Calculated properties

[r²SCAN] α′-Ag3In, -1.5% (001) biaxial strain (remark: doubtful: the k-mesh, or the interpolation on it, may be too coarse): wavenumber of the lowest-lying optical phonon at the Brillouin zone centre (negative if imaginary) = 83.02 cm⁻¹
[GFN1-xTB (tight binding)] anatase TiO2, at 7.5 GPa: volume per atom = 9.6 Å³/atom [lab value: TiO2 (I41/amd) at ambient pressure: volume 11.35 Å³/atom (298 K, diffraction)]
[SCAN] Mg3P2 in P-3m1: reciprocal of the direction-averaged inverse hole effective mass = 0.341 m0
[GGA-PBE] CoCu2Al in P4/mmm: wavenumber of the lowest-lying optical phonon at the Brillouin zone centre (negative if imaginary) = 163.8 cm⁻¹